compound & space group & system & method & remark & result & observed \\
\hline
Co$_{4}$CuSe$_{8}$ & F$\bar{4}$3m & - & PBEsol & - & V/N 18 Å³ per atom & - \\
Rh$_{4}$Ni$_{2}$Pd$_{3}$ & Immm & - & r2SCAN & - & mass per unit volume 11.44 g/cm3; ⟨d$_{NN}$⟩ 2.631 Å; a-axis lattice constant 3.756 Å; lattice constant b 8.053 Å; lattice parameter c 8.144 Å; Rh-site bond length averaged over the 12 nearest neighbours 2.685 Å & - \\
MgNiC2 & P4/nmm & - & HSE06 & - & bulk elastic modulus 149 GPa & - \\
Ba$_{2}$LiAg$_{3}$Al$_{4}$ & P$\bar{4}$m2 & - & PET-OMat-S (machine-learned potential) & - & min. optical phonon freq. at Γ (imag. as negative) 39.60 1/cm & - \\
WSSe & P3m1 & (0001)-plane biaxial strain: +1.5%, cell clamped out of plane & N12-SX & - & calculated min. direct gap 0.914 eV & WSSe (alloy, P63/mmc): optical gap 1.77 eV (1 layer, micro-photoluminescence peak) \\
Ti$_{5}$Al$_{2}$C$_{3}$ MAX phase & - & - & HSE12 & - & calculated VBM–CBM gap 0.0 eV & - \\
K5Co2S4Br & I4mm & - & PET-OMat-S (machine-learned potential) & - & formation energy -0.9 eV/atom & - \\
Na$_{2}$LaYSe$_{4}$ & P2/m & - & PBEsol & - & calculated min. direct gap 1.895 eV & - \\
Co7AgCuSn3 & Imm2 & - & MACE-MPA-0 (machine-learned potential) & without LO-TO splitting & highest Γ-point phonon frequency 232 1/cm & - \\
RuRh$_{2}$Al$_{3}$ & P4/mmm & - & MACE-MPA-0 (machine-learned potential) & - & V/N 14 Å³ per atom & - \\
BaAs3 & C2/m & +2% uniaxial strain along [001] & PET-OMAD-S (machine-learned potential) & - & strain energy 1.536 meV per atom; uniaxial stress σ (positive in tension) 0.892 GPa & - \\
gamma-Ge$_{3}$N$_{4}$ & - & - & HSE06 & - & strong-absorption edge at α = 10 × 10⁴ cm⁻¹ 5.272 eV; reflectivity at 589 nm 16.46 %; n(589 nm) 2.366; imaginary part of the refractive index at 589 nm 0.000; n(193 nm) 3.006; imaginary part of the refractive index at 193 nm 0.521 & refractive index 2.4 (Brillouin scattering combined with laser ultrasonics) \\